Calculated properties

RuCo3Y2Ge4 in P-4m2, No. 115 by AM05 (remark: doubtful: it includes the strain energy of another functional's geometry) => formation energy from the elements -0.66 eV per atom
alpha-ZrSi in Pnma by DFT-PBEsol => formation energy from the elements -1.03 eV per atom [lab value: formation enthalpy -37 kcal/mol (FeB type, 298 K)]
PdNiCaGeSi in Pma2, No. 28, 2 + 2 superlattice by optB86b-vdW (remark: doubtful: it includes the strain energy of another functional's geometry) => formation energy from the elements -0.67 eV per atom
AlSe in Fm-3m, No. 225 by rSCAN => formation energy from the elements -0.46 eV per atom
NiAu2Li2 in P4/mmm, No. 123, 1 + 1 superlattice by SevenNet-l3i5 (machine-learned potential) => formation energy from the elements -0.23 eV per atom
InMg2CaO in P4/mmm, No. 123 by OFR2 (remark: doubtful: it includes the strain energy of another functional's geometry) => formation energy from the elements -1.13 eV per atom
Ti6NbMoCu4 in Pmmm, 2 + 2 superlattice by DFT-PBEsol => formation energy from the elements -0.06 eV per atom
Fe4Ti2SiGe in P4/mmm, 1 + 1 superlattice by hybrid DFT (HSE06) => formation energy from the elements -0.20 eV per atom
Ga2AlIr2YLa in Cm, No. 8, 2 + 2 superlattice by MACE-MPA-0 (machine-learned potential) => formation energy from the elements -0.77 eV per atom
TaAs in Pnma, No. 62 by PET-OMat-S (machine-learned potential) => formation energy from the elements -0.46 eV per atom
MoPdCo2Ge2 in P4mm by AM05 (remark: doubtful: it includes the strain energy of another functional's geometry) => formation energy from the elements -0.21 eV per atom
CrVN in P-31m, No. 162, 2 + 2 superlattice by DFT-PBEsol => formation energy from the elements -0.82 eV per atom
YSe2 in Immm by DFT (r2SCAN) => formation energy from the elements -1.80 eV per atom
Cu2SnIn in P-6m2, No. 187, 3 + 3 superlattice by optPBE-vdW (remark: doubtful: it includes the strain energy of another functional's geometry) => formation energy from the elements 0.03 eV per atom
ZnTi2N in R-3m, No. 166 by SCAN (remark: doubtful: it includes the strain energy of another functional's geometry) => formation energy from the elements -1.16 eV per atom
NiCoHfSi3 in R3m, No. 160 by DFT (r2SCAN) => formation energy from the elements -0.49 eV per atom
Mo2SiP in Pmc2_1, No. 26, 1 + 1 superlattice by DFT (r2SCAN) => formation energy from the elements -0.43 eV per atom
SnZr3 in P6_3/mmc, No. 194 by DFT (r2SCAN) => formation energy from the elements -0.39 eV per atom
CsAuSe2 in P4/mbm by hybrid DFT (HSE06) => formation energy from the elements -0.67 eV per atom
NiCu3 in I4/mmm by DFT-PBEsol => formation energy from the elements 0.00 eV per atom
PbRh5 in Cmmm, No. 65 by PET-OMat-S (machine-learned potential) => formation energy from the elements 0.08 eV per atom
ordered La2Se1.5S1.5 in Pm, No. 6, 1 + 1 superlattice by PBEsol+D3(BJ) (remark: doubtful: it includes the strain energy of another functional's geometry) => formation energy from the elements -2.10 eV per atom
Ni2MnHfLu in Pmmn, No. 59, 2 + 2 superlattice by DFT-PBEsol => formation energy from the elements -0.28 eV per atom
In4RhPt in Pmmn, No. 59, 2 + 2 superlattice by BLYP (remark: doubtful: it includes the strain energy of another functional's geometry) => formation energy from the elements -0.29 eV per atom
CdAgNaSeS in P3m1, No. 156, 3 + 3 superlattice by AM05 => formation energy from the elements -0.60 eV per atom
Ag3Pt in Pm-3m, No. 221 by PET-OMat-S (machine-learned potential) => formation energy from the elements -0.01 eV per atom
Ge2BiAsSe2 in P2_1/m, No. 11, 2 + 2 superlattice by HSE06+D3(BJ) (remark: doubtful: it includes the strain energy of another functional's geometry) => formation energy from the elements -0.07 eV per atom
PtFe6Mn in Pmm2, No. 25 by DFT-PBEsol => formation energy from the elements 0.03 eV per atom
ordered ScHf0.5Zr0.5N2 in P4/mmm, No. 123, 1 + 1 superlattice by optB88-vdW (remark: doubtful: it includes the strain energy of another functional's geometry) => formation energy from the elements -2.37 eV per atom
post-perovskite MgGeO3 in Cmcm, No. 63 by DFT-PBEsol => formation energy from the elements -2.15 eV per atom [lab value: MgGeO3 (phase not stated): formation enthalpy -1208.3 kJ/mol (298 K)]
Pd5Ni5Fe2 in Pmmm, No. 47, 1 + 1 superlattice by PET-OMat-S (machine-learned potential) => formation energy from the elements -0.04 eV per atom
isoferroplatinum (Pt3Fe) by PET-OMat-S (machine-learned potential) (remark: not the ground state) => formation energy from the elements -0.21 eV per atom [lab value: formation enthalpy -82.78 kJ/mol (high-temperature direct synthesis calorimetry)]